barium nickel tin oxide BaNi2Sn2O7 (I4/mmm, tetragonal) by DFT (PBEsol) (remark: not the ground state) → V/N 12.1 A^3/atom
Sn2TiS2Se4 (P-3m1, trigonal), +3% biaxial strain in the (0001) plane by MACE-MPA-0+D3(BJ) (machine-learned potential) (remark: without LO-TO splitting) → maximum zone-center phonon frequency (no LO-TO splitting) 267 cm⁻¹
mercury indium selenide (I-4, tetragonal) by DFT-LDA → V/N 27.0 A^3/atom [experiment: volume 28.00 Å³/atom (diffraction)]
sodium lithium zirconium selenide NaLi3ZrSe4 (P-43m, cubic) by LDA+SOC → average electron effective mass 1.03 m_0